Simulation summary

Q: What does LDA give for Zr6CN3 (R3)?
A: The volume is 14 Å³/atom.

In experiments on NaNbO3 (Pbcm), the band gap is 3.48 eV.
Q: What does HSE06 give for sodium metaniobate (NaNbO3) (No. 99)?
A: The theoretical E_gap is 3.1 eV.

Q: What does GGA-PBEsol give for α-trigermanium tetranitride (biaxially strained by -1.6% in the (0001) plane)?
A: The out-of-plane strain ε⊥ for the (0001) orientation is 1.093 %.

Q: What does GFN1-xTB (tight binding) give for ordered Sn0.125Si0.375Ge0.5 (No. 8) (remark: doubtful: the gap is so narrow that the bands may be crossed or inverted)?
A: The theoretical E_gap is 0.1 eV.

Q: What does GGA-PBEsol give for Cu2CoSnSe4 (Fmm2) (+3% uniaxial strain along [001], other dimensions held)?
A: The mean distance to the closest neighbouring atom is 2.394 Å, the distance from tin to the closest atom in its first coordination shell is 2.653 Å and the first-shell Sn bond distance (max.) is 2.655 Å.

Task: estimate the PET-OMAD-S (machine-learned potential) result for CdSbSnCl (Pmmn).
Answer: wavenumber of the lowest-lying optical phonon at the Brillouin zone centre (negative if imaginary) -41.35 cm^-1

Task: estimate the GGA-PBEsol result for ordered Hf0.25Ti0.75O2 (No. 21) (biaxially strained by -1% in the (001) plane).
Answer: length of lattice vector a 5.343 Å, lattice constant b 9.742 Å, c lattice constant 5.466 Å, ρ 5.254 g cm⁻³, mean distance to the closest neighbouring atom 1.935 Å and distance from titanium to the closest atom in its first coordination shell 1.909 Å

In the lab, unstrained MnPd (CuAuI type, P4/mmm) shows an ordered moment of 4.4 μB (for Mn, 298 K, neutron diffraction).
Q: What does WC give for CuAu-I-type MnPd (+3% shear deformation between [100] and [001])?
A: The density of states within about 0.4 eV of the Fermi energy is 0.481 states/eV per atom and the maximum atom-resolved spin moment is 3.810 μ_B.

As measured, MnPd2Sb (Fm-3m) has an ordered moment of 4.4 μB (for Mn, magnetic and neutron diffraction study).
Task: estimate the PW91 result for MnPd2Sb (No. 123) (AFM, alternating (001) planes).
Answer: density of states within about 0.4 eV of the Fermi energy 0.501 states/eV per atom and maximum atom-resolved spin moment 3.810 μ_B

Q: What does LDA give for Ti3VO8 (Cm) (-3% biaxial strain in the (001) plane, other dimensions held) (remark: doubtful: the gap is so narrow that the bands may be crossed or inverted)?
A: The theoretical E_gap is 0.1 eV.

Task: estimate the GGA-PBEsol result for K6Cl5Br (Cmmm).
Answer: theoretical lowest direct bandgap 4.422 eV

Task: estimate the GGA-PBEsol result for LaYNb2O8 (No. 5).
Answer: volume 13 Å³/atom

Q: What does PW91 give for cubic dicopper selenide?
A: The bulk elastic modulus is 94 GPa.

Task: estimate the GGA-PBE result for Sn2CO6 (No. 21).
Answer: E_form -1.0 eV per atom

Experimentally, GaAs (F-43m) has an electron mass of 0.067 m_e (bulk).
Task: estimate the LAK result for ZB gallium monoarsenide.
Answer: electron band mass 0.06 m_e

Q: What does PBE+D2 give for ordered AlTe0.25Se0.5S0.25 (No. 156) (biaxially strained by -0.75% in the (0001) plane)?
A: The volume is 25 Å³/atom.